CuZnSn2O6 (space group R3, no. 146), at 8 GPa by PBEsol => total magnetic moment per atom 0.10 μ_B/atom
CuSn2GeO4 (space group Cm, no. 8) by r²SCAN => electronic DOS in a window of about ±0.2 eV centered on the Fermi energy 0.256 states/eV per atom, spin polarization near EF -68.71 %, max. atomic spin moment ms 0.441 μ_B
InGa2As2Sb (space group P3m1, no. 156), -1.2% [1-100] uniaxial strain by PBEsol => average volume per atom 26.4 Å3/atom
Pb4SSe3 (space group Imma) by LDA => calculated band gap 0.00 eV
Cr3Pd5Cu4 (space group Pmmn) by PBE => a-axis length 5.430 Å, cell parameter along the b axis 13.20 Å, lattice parameter c 4.721 Å
InGa5As6 (space group R3, no. 146) by SevenNet-0 (machine-learned potential) => softest optical mode frequency at q = 0 (negative if unstable) 59.12 cm⁻¹
MnTe (space group P63/mmc) by PBEsol => average volume per atom 21.1 Å3/atom; vs expt.: MnTe (Fm-3m): volume = 26.73 Å³/atom (diffraction)
Mo2Se3Te (space group P3m1, no. 156) by HSE06@PBE => calculated band gap 0.81 eV; vs expt.: Mo2Se3Te (alloy, P63/mmc): optical gap = 1.42 eV (1 layer, photoluminescence peak)
Pb2O3 (space group Cmcm, no. 63), +1% [100] uniaxial strain by PBEsol => calculated minimum direct band gap 0.962 eV
Co3Ni4Ag (space group P2/m, no. 10) by PBE => ρ 9.150 g/cm3, mean NN distance 2.476 Å, a-axis length 4.386 Å, cell parameter along the b axis 5.137 Å, lattice parameter c 4.422 Å, β angle of the conventional unit cell 108.9 deg
ScGaN2 (space group P3m1, no. 156) by PBE => static k value 13.3
Cd2SnGeO6 (space group R3) by PBE => ΔHf -1.42 eV per atom
SnReSe4 (space group P2/m, no. 10), at 1 GPa by PBEsol => total magnetic moment per atom 0.00 μ_B/atom
RuNi3Si8 (space group P4/mmm, no. 123) by MACE-MPA-0 (machine-learned potential) => stiffness matrix element C44 58.77 GPa, ν_VRH 0.387, longitudinal sound velocity vl (polycrystalline) 6.653 km s⁻¹, shear sound speed (polycrystalline) 2.853 km s⁻¹, Debye temperature (elastic) 399.5 K
TiO2(B) (space group C2/m, no. 12), at 4 GPa by PBE (remark: without LO-TO splitting) => ω_max(Γ) 840 cm⁻¹; vs expt.: TiO2 (C2/m): highest zone-centre phonon = 857 cm⁻¹ (nanostructure, Raman spectroscopy)
WMoN2 (space group P3m1), -0.75% biaxial strain in the (0001) plane by r²SCAN => electronic DOS in a window of about ±0.4 eV centered on the Fermi energy 0.390 states/eV per atom